Computed values

Ti2PtPdCu2Al2 (P-4m2) by GGA-PBEsol -> room-temperature resistivity 88 μΩ·cm
Ba2Ca4Se5S (C2) by r²SCAN -> static k value 15
Al2Sn2Se3S (Fmm2) by LDA -> average DOS within approximately ±0.4 eV of the Fermi level 0.264 states/eV per atom
Sc3HfZr2Ni6 (C2/m), (001)-plane biaxial strain: +1% by HISS -> atomic volume 16 Å³ per atom
C16 Zr2Ni (I4/mcm) by v2-sregTM -> average DOS within approximately ±0.2 eV of the Fermi level 1.036 states/eV per atom
Zr2Ge (P4/nmm) by r²SCAN -> out-of-plane (c-axis) ρλ product 21.39 10⁻¹⁶ Ω m²
K2MgBrClI2 (Immm) by LDA (remark: doubtful: the cell and its end members may not have kept one structure) -> excess enthalpy over a mechanical mixture of I4/mmm K2MgCl2I2 and I4/mmm K2MgBr2I2 1.056 meV/atom
GaSiCN (P3m1) by PET-OMat-S (machine-learned potential) -> atomic volume 11 Å³ per atom
La2PSe (P4/mmm) by r²SCAN+D3(BJ) -> enthalpy of formation -2.1 eV/atom
MnTe2 (P-3m1) by LDA -> bulk modulus B 45 GPa; vs measured: MnTe2 (Pa-3): bulk modulus = 34.6 GPa (high-pressure neutron powder diffraction)
TiCo2In (Fm-3m) by MS2 -> average DOS within approximately ±0.2 eV of the Fermi level 0.587 states/eV per atom, Fermi-surface average of vF 3.120 10⁵ m/s, spin polarization near the Fermi level 1.71 %, maximum spin magnetic moment on a single atom 0.908 μ_B
In2Ga3P4As (R3m) by r²SCAN -> hole effective mass mh* harmonically averaged over directions 0.232 m_0
V5Mo2 (I4/mmm), at 5 GPa by r²SCAN -> atomic volume 14 Å³ per atom
MgLaCuAu (R3m), on the lattice of MgLaPtAu by WC -> average DOS within approximately ±0.2 eV of the Fermi level 0.652 states/eV per atom, Fermi-surface average of vF 4.956 10⁵ m/s
Sn2Te2SeS (Pm) by GGA-PBEsol -> average DOS within approximately ±0.2 eV of the Fermi level 0.369 states/eV per atom, polycrystalline shear modulus in the Voigt-Reuss-Hill approximation 9.65 GPa, E_VRH 24.89 GPa, mean ρ0 × λ over crystal directions 31.41 10⁻¹⁶ Ω m², Voigt-Reuss-Hill Poisson ratio ν_VRH 0.290, polycrystalline longitudinal elastic wave velocity vl 2.316 km/s
Mg2CaI6 (C2/m) by HSE06 -> calculated direct band gap 4.508 eV
La2CoRh2Ni (C2/m) by HSE06 -> lowest zone-centre optic mode frequency (negative when imaginary) 86.72 cm⁻¹
SrAg6F8 (R-3) by r²SCAN (remark: without LO-TO splitting) -> top zone-centre optical mode 366 cm⁻¹
Ge3Si11 (I-4m2), in the unit cell of Sn3Si11 by r²SCAN -> ⟨dNN⟩ 2.453 angstrom, average distance from the Ge site to its 4 nearest neighbors 2.480 angstrom
PdTe2 (P-3m1), -1% uniaxial strain along [11-20] by r²SCAN (remark: without LO-TO splitting) -> top zone-centre optical mode 180 cm⁻¹
fergusonite LaNbO4 (C2/c), +1.6% [001] uniaxial strain, lateral dimensions fixed by r²SCAN -> ⟨dNN⟩ 1.975 angstrom, shortest center-to-vertex distance in the Nb coordination polyhedron 1.853 angstrom, largest Nb–ligand distance in the first coordination shell 1.903 angstrom
Mo5Al (Cmmm) by r²SCAN+SOC -> atomic volume 15 Å³ per atom
Ti2Os3P2 (R3m) by r²SCAN (remark: without LO-TO splitting) -> top zone-centre optical mode 334 cm⁻¹
ScGaN2 (P2/m) by PET-OMat-S (machine-learned potential) -> atomic volume 11 Å³ per atom
Cu4Co4Pt2MnNi (I4/mmm) by HSE06 -> total magnetic moment per atom 1.2 μ_B/atom
Sc2RuAl (P4/mmm), at 1.5 GPa by MS-B86bl -> average DOS within approximately ±0.2 eV of the Fermi level 0.411 states/eV per atom, Fermi-surface average of vF 5.017 10⁵ m/s
CaCAs2 (R-3m) by GGA-PBEsol (remark: doubtful) -> effective mass of electrons 0.93 m_0
MoGaSb (I4mm) by GGA-PBEsol -> mean ρ0 × λ over crystal directions 58.78 10⁻¹⁶ Ω m², resistivity–mean free path product in the basal plane 69.31 10⁻¹⁶ Ω m², out-of-plane (c-axis) ρλ product 45.08 10⁻¹⁶ Ω m², Voigt-Reuss-Hill Poisson ratio ν_VRH 0.197, polycrystalline longitudinal elastic wave velocity vl 5.744 km/s, polycrystalline shear wave velocity 3.530 km/s
BaAgGa3 (I-4m2), in the unit cell of BaMgGa3 by PET-MAD-S 1.6 (machine-learned potential) -> lowest zone-centre optic mode frequency (negative when imaginary) 55.02 cm⁻¹
β-LiAl (Fd-3m) by rev-vdW-DF2 -> atomic volume 16 Å³ per atom
CsScS2O8 (P-3m1) by r²SCAN+D3(BJ)-ATM -> static k value 7
WRh2Cu (I4/mmm) by r²SCAN -> unit cell dimension a 3.883 angstrom, lattice constant c 7.234 angstrom, mass density 13.80 g/cm^3, ⟨dNN⟩ 2.653 angstrom